PET-OMat-S (machine-learned potential) predicts that PdAuSn8 [C222] has a bulk modulus of 50 GPa.

r²SCAN gives LaYO3 [R-3c] (at 2 GPa) a volume of 15.2 Å³ per atom.

PBEsol predicts that Ca1 I1 P1 Sr1 [P4/mmm, no. 123] (remark: without LO-TO splitting) has a highest zone-center phonon of 207 cm⁻¹.

PET-OMAD-S (machine-learned potential) gives Cl6 Ge1 K2 Sn1 [Pm, no. 6] (+0.75% (100) biaxial strain) a volume of 29.7 Å³ per atom.

SevenNet-l3i5 (machine-learned potential) gives ordered OsGe₀.₂₅Si₀.₇₅ [R3, no. 146] a shear modulus (Hill average) of 59.12 GPa, a Young's modulus (Hill average) of 158.2 GPa, an elastic constant C11 of 271.1 GPa, an elastic constant C12 of 118.0 GPa, an elastic constant C13 of 104.9 GPa and an elastic constant C33 of 267.3 GPa.

PET-OMAD-S (machine-learned potential) predicts that Pb1 S1 Se2 Zn2 [P-3m1, no. 164] has an elastic constant C44 of 33.38 GPa.

Experimentally, BaCo2As2 (ThCr2Si2-type body-centred tetragonal, I4/mmm) has a = 3.957, c = 12.67 Å (diffraction). PBE gives ThCr2Si2-type BaCo₂As₂ (AFM, alternating (001) planes) a lattice constant a of 3.969 Å, a lattice constant c of 12.60 Å, a density of 6.775 g/cm³ and a mean distance to the nearest neighbour of 2.545 Å.

In the lab, WN (P-6m2) shows a volume of 10.23 Å³/atom (diffraction). PBE gives delta-tungsten mononitride a volume of 10.4 Å³ per atom.

PBE gives a 2D sheet of Al2 Ga1 In1 Se3 Te1 (ε_biax = -2% in plane) (remark: doubtful) an electron affinity of 3.88 eV.

PET-MAD-S 1.6 (machine-learned potential) gives ordered NiGa₀.₅Al₀.₅ [P4/mmm, no. 123] (-2% (110) biaxial strain) a volume of 11.7 Å³ per atom.

In experiments on unstrained Cs2TeCl6 (Fm-3m), the volume is 31.65 Å³/atom (diffraction). PBE gives vacancy-ordered double perovskite Cs2TeCl6 [Fm-3m] (-1.6% uniaxial strain along [110]) a volume of 34.4 Å³ per atom.

HSE06 gives a 2D sheet of gallium monotelluride a theoretical band gap of 2.22 eV.

LDA gives LaBiAl2O6 [I-42m] a theoretical band gap of 2.23 eV.

Experimentally, AlP (F-43m) has a smallest direct gap of 3.62 eV (zincblende, 298 K). PBEsol0 gives zinc-blende AlP [F-43m] a theoretical smallest direct gap of 4.577 eV.

SevenNet-0+D3(BJ) (machine-learned potential) predicts that Sc6GaN7 [Immm] has a bulk modulus of 214 GPa.

When NaTl (Fd-3m) is measured, the formation enthalpy is -33.08 kJ/mol (298 K). PBE+D3(BJ) gives sodium thallide [Fd-3m, no. 227] a formation energy of -0.14 eV per atom.

WC predicts that a sheet of HfSnS4 has a theoretical smallest direct gap of 0.884 eV.

As measured, AlCo (Pm-3m) has a Young's modulus of 300 GPa. optB86b-vdW gives B2 AlCo [Pm-3m] a density of states within about 0.2 eV of the Fermi level of 0.515 states/eV per atom, a mean Fermi velocity of 2.983 10⁵ m/s, a shear modulus (Hill average) of 113.3 GPa, a Young's modulus (Hill average) of 282.8 GPa, an elastic constant C11 of 291.1 GPa and an elastic constant C12 of 134.6 GPa.

PBE gives Se2 Te1 [P4₃2₁2, no. 96] (+2% (110) biaxial strain) an energy relative to the unstrained cell of 1.883 meV/atom, a mean in-plane stress, positive in tension of 0.629 GPa and a hole mass (harmonic mean over directions) of 0.510 m_e.

LDA predicts that Mo1 S1 Te3 W1 [P3m1, no. 156] (ε_[11-20] = +2%, uniaxial) (remark: doubtful: the gap is so narrow that the bands may be inverted) has a hole mass (harmonic mean over directions) of 0.968 m_e.

PBEsol gives Co1 O1 S1 Zn1 [P3m1, no. 156] (+2.4% (0001) biaxial strain, out-of-plane dimension fixed) a magnetic moment of 0.75 μB per atom.

rev-vdW-DF2 predicts that Hf1 Pt1 S4 [P2/m, no. 10] (remark: doubtful) has a hole mass (harmonic mean over directions) of 0.607 m_e.

GW (G₀W₀@PBE) gives LiGaBr4 [Cmmm] a theoretical smallest direct gap of 2.758 eV.

r²SCAN gives Al4 As3 In2 P3 [Cm, no. 8] a hole mass (harmonic mean over directions) of 0.288 m_e.